Computed values

## Au2CuIn (I4/mmm)
DFT (r2SCAN) results
density of electronic states g(E) within roughly 0.2 eV on either side of the Fermi level: 0.264 states/eV per atom
average band velocity magnitude at E_F: 13.95 10⁵ m/s
ħω_p (directional average): 8.966 eV
ab-plane unscreened plasma frequency: 8.754 eV
ħω_p,c: 9.377 eV
⟨ρλ⟩ (orientational average): 8.509 10⁻¹⁶ Ω m²

## cubic cesium calcium bromide, -0.5% uniaxial strain along [001]
CHGNet 0.3.0 (machine-learned potential) results
mean atomic volume: 38.5 Å3/atom

## ZnIn2TiO6 (R3), -4.5% uniaxial strain along [0001], other dimensions held
DFT (PBEsol) results
calculated lowest direct bandgap: 2.580 eV

## In4GaAs2Bi3 (R3m)
DFT (PBEsol) results
lowest zone-center optical phonon frequency (negative if imaginary): 18.69 1/cm

## WRu3Co2 (P-6m2)
SevenNet-0 (machine-learned potential) results
mean atomic volume: 13.6 Å3/atom

## β-ZrSi (Cmcm)
r²SCAN-L results
mean atomic volume: 17.6 Å3/atom
experiment: volume = 17.49 Å³/atom (diffraction)

## GaAl5P5As (Cm), +2% biaxial strain in the (001) plane, other dimensions held
hybrid DFT (HSE06) results
calculated lowest direct bandgap: 2.593 eV

## NiNbAl2 (P4/mmm)
DFT (r2SCAN) results
ab-plane ρ × λ: 12.00 10⁻¹⁶ Ω m²
out-of-plane (c-axis) ρλ product: 10.57 10⁻¹⁶ Ω m²